HSE06+D3(BJ) predicts that the (1 1 0) rock-salt LiCl surface (space group Fm-3m, no. 225) (7.2 Å film) has a calculated smallest direct gap of 6.388 eV. Measurements on bulk LiCl (rock-salt, Fm-3m) find a band gap of 9.5 eV (approximate).
GLLB-SC predicts that the (10-10) WZ GaAs surface (3.5 Å film) has a calculated smallest direct gap of 2.934 eV. Measurements on bulk GaAs (cubic, F-43m) find a band gap of 1.4 eV (298 K).
PBEsol+D3 predicts that the (11-20) surface of In2AlP2As (space group P3m1) (8.3 Å film) has a calculated smallest direct gap of 1.428 eV.
HSE06@PBE predicts that the (0 1 0) PbMgS2 surface (space group Pmmn, no. 59) (14.2 Å film) has a calculated smallest direct gap of 2.228 eV.
r2SCAN predicts that Hf2TiSe6 (space group C2/m) (remark: doubtful: the gap is so narrow that the bands may be crossed or inverted) has a calculated smallest direct gap of 0.234 eV.
LDA gives the (11-20) HfSiC2 surface (space group R3m, no. 160) (5.0 Å film) (remark: doubtful: the gap is so narrow that the bands may be crossed or inverted) a calculated smallest direct gap of 0.038 eV.
HSE06@PBE gives the (11-20) surface of MgCdTe2 (space group P3m1) (4.6 Å film) a calculated smallest direct gap of 3.249 eV.
PBE predicts that the (11-20) surface of CdZnSeTe (space group P3m1) (8.6 Å film) has a calculated smallest direct gap of 1.739 eV.
LDA predicts that the (0 1 0) ZnHgCdS3 surface (space group Imm2, no. 44) (5.9 Å film) has a calculated smallest direct gap of 1.320 eV.
PBE gives the (11-20) Hg2CdS3 surface (space group P3m1, no. 156) (8.5 Å film) a calculated smallest direct gap of 1.000 eV.
PBE0@PBE predicts that the (1 1 0) cubic GaN surface (8.0 Å film) has a calculated smallest direct gap of 3.492 eV. In experiments on bulk GaN (zincblende, F-43m), the band gap is 3.23 eV (298 K).
HSE06@PBE gives the (11-20) surface of hexagonal Li3P (space group P63/mmc) (8.5 Å film) a calculated smallest direct gap of 1.585 eV.
PBE predicts that BaGa2As2 (space group P21/c) has a calculated smallest direct gap of 1.231 eV.
HSE06 predicts that zinc-blende CuCl (space group F-43m, no. 216) has a calculated smallest direct gap of 2.350 eV. In the lab, it shows a band gap of 3.43 eV (zincblende, 4.2 K, direct).
PBE+D3(BJ) predicts that a 2D sheet of Sn3GeS4Se4 (space group P3m1, no. 156) (1 layer) has a calculated smallest direct gap of 0.574 eV.
PBE predicts that the (11-20) CuPt-ordered AlInP2 surface (space group R3m, no. 160) (4.0 Å film) has a calculated smallest direct gap of 2.220 eV. In the lab, In0.5Al0.5P (zincblende random alloy, F-43m) shows a smallest direct gap of 2.6 eV (film, low-temperature optical absorption).